Au2AgAsS4 (Pmn21) by MACE-MPA-0 (machine-learned potential) => heat of formation 0.00 eV atom⁻¹
HfPt2Se5Te (P3m1), +0.75% biaxial strain in the (0001) plane by r2SCAN+rVV10 => E(ε) − E(0) 1.375 meV atom⁻¹, average in-plane stress (σ_xx + σ_yy)/2 (tensile > 0) 1.164 GPa
HfTiSn4Al6 (I-42m) by DFT (PBEsol) => lowest q = 0 optical phonon frequency ν_opt (minus sign if imaginary) 62.42 1/cm
wolframite-type MoNiO4 by hybrid DFT (HSE06) => maximum local spin moment 1.715 μ_B, median optical excitation energy 6.808 eV [lab value: MoNiO4 (C2/m): ordered moment 1.62 μB (for Ni, 1.5 K, neutron powder diffraction)]
SnGe4 (R-3m) by PET-OMAD-S (machine-learned potential) => heat of formation 0.06 eV atom⁻¹
C12H8N2S4 (P-1) by DFT-LDA => theoretical minimum direct band gap 1.072 eV
PtCr2B2 (Immm) by DFT (PBEsol) (remark: not the ground state; doubtful) => lowest q = 0 optical phonon frequency ν_opt (minus sign if imaginary) 158.4 1/cm
V5ZrC4 (P3m1), at the lattice parameters of ZrTi5C4 by SCAN => theoretical E_g 0.00 eV
La2Ir3RhGe4 (P-4m2), at 10 GPa by DFT (r2SCAN) => volumetric strain -5.427 %
Ga4Al2N5As (Cm) by DFT (r2SCAN) (remark: doubtful) => DOS within ~0.4 eV of E_F 0.034 states/eV per atom
Ruddlesden–Popper Ru2Sr3O7 (I4/mmm), biaxially strained by -1% in the (110) plane by DFT (PBEsol) => volume per atom 12.7 Å³/atom [lab value: unstrained Ru2Sr3O7 (I4/mmm): volume 12.96 Å³/atom (diffraction)]
CoTaS5 (Cmcm) by rVV10 => heat of formation -0.66 eV atom⁻¹
AlGaS2Te (Cc) by DFT (r2SCAN) => relative energy vs. Pmm2 ordering 0.130 meV atom⁻¹
La3Mg4Y (P4/mmm) by rMS-RPBEl => DOS within ~0.2 eV of E_F 0.978 states/eV per atom
Hf3Ca4O10 (I4/mmm) by hybrid DFT (HSE06) => heat of formation -3.36 eV atom⁻¹
Fe3V (Pm-3m) by MS-B86bl (remark: doubtful) => heat of formation -0.05 eV atom⁻¹
FeCr5 (Cmmm) by DFT (r2SCAN) (remark: doubtful) => spin polarization ratio near the Fermi energy 39.48 %, Hill shear modulus 116.3 GPa, Young's modulus (Voigt–Reuss–Hill average) 263.1 GPa, VRH Poisson's ratio 0.131, longitudinal wave speed c_L in a polycrystal 6.260 km/s, polycrystalline shear wave velocity 4.079 km/s
CoLaGeN (P4/nmm) by PET-OMat-S (machine-learned potential) => volume per atom 16.1 Å³/atom
VMnLi4P3O12 (P1) by DFT (r2SCAN) => unit-cell edge length a 8.357 Å, lattice parameter b 8.370 Å, unit-cell edge length c 9.084 Å, calculated density 2.970 g/cm³, average nearest-neighbour interatomic distance 1.657 Å
InCuAgY3Al3 (P-6) by DFT (PBEsol) => heat of formation -0.49 eV atom⁻¹
RuRbO3 (R-3m) by DFT (PBEsol) => volume per atom 15.0 Å³/atom
BaMgGa4 (P6/mmm) by vdW-DF-cx (remark: doubtful: it includes the strain energy of another functional's geometry) => heat of formation -0.40 eV atom⁻¹
L12 Pd3Fe by HISS (remark: doubtful: the run may have ended in a false, metastable or unconverged electronic or spin state) => volume per atom 14.5 Å³/atom
Cs2KRhF6 (Fm-3m) by DFT (PBEsol) => heat of formation -2.44 eV atom⁻¹
TiNbSi4 (F222), -2.4% uniaxial strain along [010] by SCAN => DOS within ~0.2 eV of E_F 0.242 states/eV per atom
Ru3NbO8 (C2/m), at 10 gigapascals by SCAN => theoretical E_g 0.00 eV
A-Gd2O3 by DFT (r2SCAN) => volume per atom 14.2 Å³/atom [lab value: Gd2O3 (Ia-3): volume 15.80 Å³/atom (293 K, diffraction)]
Ge6Si5C3 (Cm), at 8 GPa by BEEF-vdW => DOS within ~0.4 eV of E_F 0.067 states/eV per atom
BiInAgNi3 (P-6m2) by PET-OMat-S (machine-learned potential) => lowest q = 0 optical phonon frequency ν_opt (minus sign if imaginary) -58.50 1/cm
HgZnRu2Sc8 (I4/mmm) by PET-OMat-S (machine-learned potential) => volume per atom 20.9 Å³/atom
WNiSe4 (P2/c) by HISS => DOS within ~0.4 eV of E_F 0.425 states/eV per atom
Pd4Fe3Si (I4/mmm) by HISS (remark: not the ground state) => volume per atom 14.4 Å³/atom